First-principles data

Within LDA, LuTiGe (P4/nmm) is found to have a calculated band gap of 0.00 eV.

Within SevenNet-0 (machine-learned potential), rutile iridium dioxide (uniaxially strained by -3% along [001]) is found to have a volume of 11.0 Å³ per atom. In experiments on unstrained IrO2 (P42/mnm), the volume is 10.68 Å³/atom (diffraction).